Simulation summary

compound, space group, functional, remark, result, observed
Cd₅SSe₄, R3m, SevenNet-l3i5+D3(BJ) (machine-learned potential), -, volume 28.0 Å3/atom, -
Ag₂P, Fm3̄m, r2SCAN+SOC, -, volume 18.5 Å3/atom, -
CsAuZnTe₂, Cmme, DFT-r2SCAN, doubtful, electron effective mass 0.31 m0, -
C40 NbSi₂, P6₄22, WC, -, computed band gap Eg 0.00 eV, "band gap = 0 eV (a metal, no gap)"